Computed values

Task: estimate the PET-OMAD-S (machine-learned potential) result for Ga6AlAsSb6 (Imm2).
Answer: cell volume per atom 27.7 Å³ per atom

Task: estimate the PBEsol result for Fe3AlN4 (R3m) (-1.2% biaxial strain in the (0001) plane).
Answer: cell volume per atom 9.4 Å³ per atom

Q: What does PBEsol give for UPtGe (P-62m)?
A: The cell volume per atom is 19.1 Å³ per atom.
In the lab, UPtGe (Imm2) shows a volume of 19.36 Å³/atom (diffraction).

Task: estimate the PET-OMAD-S (machine-learned potential) result for tetragonal Mo2B (-0.5% uniaxial strain along [001]).
Answer: cell volume per atom 11.9 Å³ per atom
When unstrained Mo2B (I4/mcm) is measured, the volume is 12.15 Å³/atom (diffraction).

Q: What does r2SCAN-L give for CaAgO2 (P4/mmm)?
A: The cell volume per atom is 13.1 Å³ per atom.

Q: What does PET-OMat-S (machine-learned potential) give for Zr3Ni2Si3Ge (Cm)?
A: The cell volume per atom is 15.8 Å³ per atom.

Task: estimate the CHGNet 0.3.0 (machine-learned potential) result for GaAl3As4 (R3m) (-1% biaxial strain in the (0001) plane).
Answer: cell volume per atom 23.5 Å³ per atom

Q: What does r2SCAN give for B2Al2NP3 (P3m1) (-0.5% uniaxial strain along [11-20])?
A: The cell volume per atom is 13.4 Å³ per atom.